Compound; Symmetry; Case; Theory; Remark; Maximum zone-center phonon frequency (no LO-TO splitting) [cm⁻¹]; lab value
PbFCl-type calcium hydride bromide; -; -1% biaxial strain in the (001) plane; r²SCAN+D3(BJ); without LO-TO splitting; 1063; -
TeCrO6; Pm; -; PET-OMAD-S+D3(BJ) (machine-learned potential); without LO-TO splitting; 1049; -
B1 indium mononitride; -; -; DFT (LDA); without LO-TO splitting; 278; InN (F-43m): highest zone-centre phonon = 457 cm⁻¹ (film, Raman scattering)
KLiTe2; No. 194; -; DFT (r2SCAN); without LO-TO splitting; 200; -
TiZrS4; No. 156; +0.75% uniaxial strain along [11-20]; PET-MAD-S 1.6+D3(BJ) (machine-learned potential); without LO-TO splitting; 379; -
W4Mo; R-3m; +1% biaxial strain in the (0001) plane; EAM (force field); without LO-TO splitting; 251; -
zinc-blende InP; F-43m; -1.5% biaxial strain in the (001) plane; DFT-PBEsol; without LO-TO splitting; 307; InP (F-43m): highest zone-centre phonon = 304 cm⁻¹ (at room temperature, by Raman scattering, on a single crystal)
SnWS2Se2; P3m1; -; rVV10; without LO-TO splitting; 328; -
TiSiC2; P3m1; +1.5% biaxial strain in the (0001) plane; DFT-PBEsol; without LO-TO splitting; 712; -
CdZnSSe; No. 156; -1.6% uniaxial strain along [0001]; DFT (r2SCAN); without LO-TO splitting; 286; -
Zr2Ge2SeS; No. 99; -; PET-OMAD-S (machine-learned potential); without LO-TO splitting; 264; -
RuPtCo4Si6; No. 121; -; PET-OMat-S (machine-learned potential); without LO-TO splitting; 396; -
RuIr3O8; No. 148; -; DFT-PBE; without LO-TO splitting; 668; -
rhombohedral perovskite potassium metaniobate; -; -; DFT-PBEsol; without LO-TO splitting; 566; highest zone-centre phonon = 600 cm⁻¹ (A1(TO) frequency)
WNb3; P4/mmm; -; DFT-PBEsol; without LO-TO splitting; 244; -
hexagonal close-packed titanium; -; -; DFT (LDA); without LO-TO splitting; 214; -